First-principles data

orthorhombic Fe10W2Y (Immm) | GGA-PBE | formation enthalpy 0.0 eV per atom
monoclinic titanium tetrabromide (C2/c) | HSE | theoretical Eg^dir 2.830 eV
cubic PdCo (Pm-3m) | revPBE | near-Fermi-level density of states (DOS, window half-width ≈ 0.2 eV) 1.530 states/eV per atom | ⟨vF⟩ 2.521 10⁵ m/s | electron spin polarization in an energy window around EF -87.49 % | max. atomic spin moment ms 2.005 μB; vs observed: PdCo (alloy, Fm-3m): ordered moment = 2 μB (for Co, neutron diffuse scattering)
monoclinic In2SiGeO7 (Cm) | r²SCAN | me* 0.32 m₀
monoclinic AlBN2 (C2/m) | rev-vdW-DF2 | formation enthalpy -0.9 eV per atom
trigonal AlGaNP (P3m1), +1.2% uniaxial strain along [11-20] | LDA | atomic volume 15 Å³/atom
tetragonal PdPtGdAs2 (P4/nmm) | PBE+U | magnetic moment per atom 0.0 μB/atom
SiSn (Imm2) | GGA-PBEsol | maximum distance from Si to its first-shell neighbors 2.601 Å
hexagonal ReTi2WS8 (P-6m2), -0.8% biaxial strain in the (0001) plane | GGA-PBE (remark: doubtful: the cells may be in different spin or electronic states, so their differences needn't come from the stated change) | max. atomic spin moment ms 0.000 μB
tetragonal InBaSb (I4_1md) | GGA-PBE | theoretical bandgap 0.0 eV
monoclinic GeSi3O8 (C2) | GGA-PBE | θD from elastic constants 468.8 K
ScRuGe (P-62m), -3.6% biaxial strain in the (0001) plane | GGA-PBE | atomic volume 16 Å³/atom
orthorhombic CdYRbN2 (P222), +2.4% biaxial strain in the (100) plane | GGA-PBEsol | strain energy per atom 7.541 meV per atom | half-trace of the in-plane stress tensor (compression negative) 2.073 GPa
tetragonal MgBa2Cl4I2 (I4/mmm) | PET-MAD-S 1.6 (machine-learned potential) | atomic volume 37 Å³/atom
orthorhombic NiSrOTe (Cmcm), at 4 GPa | GGA-PBE | atomic volume 21 Å³/atom
Ba2TiZrO6 (P4/mmm), +2% uniaxial strain along [100], other dimensions held | r²SCAN | strain energy per atom 5.300 meV per atom | uniaxial tensile stress (negative in compression) 6.034 GPa
FeCoPtNi (Pmmm), +4.5% shear strain between [010] and [100] | GGA-PBE | near-Fermi-level density of states (DOS, window half-width ≈ 0.2 eV) 0.709 states/eV per atom | ⟨vF⟩ 3.521 10⁵ m/s | electron spin polarization in an energy window around EF -51.18 % | max. atomic spin moment ms 2.906 μB
Li2InGaO4 (P-6m2) | MACE-MPA-0 (machine-learned potential) (remark: without LO-TO splitting) | highest phonon wavenumber at q = 0 (without LO–TO splitting) 852 cm-1
tetragonal SnCdO2 (P4mm), on the lattice of MgSnO2 | r2SCAN+rVV10 | theoretical bandgap 0.6 eV
rhombohedral AlHfC2 (R-3m), +1% biaxial strain in the (0001) plane | GGA-PBE | near-Fermi-level density of states (DOS, window half-width ≈ 0.2 eV) 0.532 states/eV per atom | ⟨vF⟩ 4.555 10⁵ m/s | strain energy per atom 2.725 meV per atom | half-trace of the in-plane stress tensor (compression negative) 3.976 GPa
Pb3CdSe4 (C2/m) | rSCAN | orientationally averaged effective hole mass (harmonic average) 0.252 m₀
tetragonal BST50 (P4mm) | r²SCAN | lattice parameter a 3.950 Å | c lattice constant 7.978 Å | D_calc 5.560 g cm⁻³ | mean nearest-neighbour (NN) spacing 2.092 Å
orthorhombic HgLiPO4 (Pnma) | GGA-PBEsol | D_calc 5.939 g cm⁻³ | mean nearest-neighbour (NN) spacing 1.731 Å | lattice parameter a 11.00 Å | lattice parameter b 6.402 Å | c lattice constant 4.806 Å | ⟨d⟩ from the Hg site to its 6 NNs 2.370 Å
AuGaS2 (P3m1) | GGA-PBEsol (remark: doubtful) | D_calc 6.366 g cm⁻³ | mean nearest-neighbour (NN) spacing 2.306 Å | lattice parameter a 3.892 Å | ⟨d⟩ from the Ga site to its 4 NNs 2.384 Å